DFT results

HSE06 hybrid DFT gives AgRhSnS4 (space group Imma) an electronic part of the relative permittivity (ε_el) of 8.54, a refraction index of 2.92, a linear birefringence of 0.123, a sub-bandgap reflectance of 0.240 and an electronic polarizability α_e of 24.3 Å³ per formula unit.

HSE06 hybrid DFT predicts that Ba2YMoO6 (space group C2/m) has an electronic part of the relative permittivity (ε_el) of 4.56, a refraction index of 2.13, a linear birefringence of 0.019, a sub-bandgap reflectance of 0.131 and an electronic polarizability α_e of 19.3 Å³ per formula unit.

HSE06 hybrid DFT gives Ba2CaIn2P4 (space group C2/m) an electronic part of the relative permittivity (ε_el) of 8.69, a refraction index of 2.95, a linear birefringence of 0.169, a sub-bandgap reflectance of 0.243 and an electronic polarizability α_e of 41.4 Å³ per formula unit.

r2SCAN meta-GGA gives rock-salt LiBr (space group Fm-3m) an electronic part of the relative permittivity (ε_el) of 3.22, a vibrational part of the static dielectric constant of 11.1, a refraction index of 1.79, a linear birefringence of 0.000, a sub-bandgap reflectance of 0.081 and an electronic polarizability α_e of 4.17 Å³ per formula unit. In experiments on it, the electronic permittivity is 3.17 and the refractive index is 1.784 (at 589 nm, 298 K).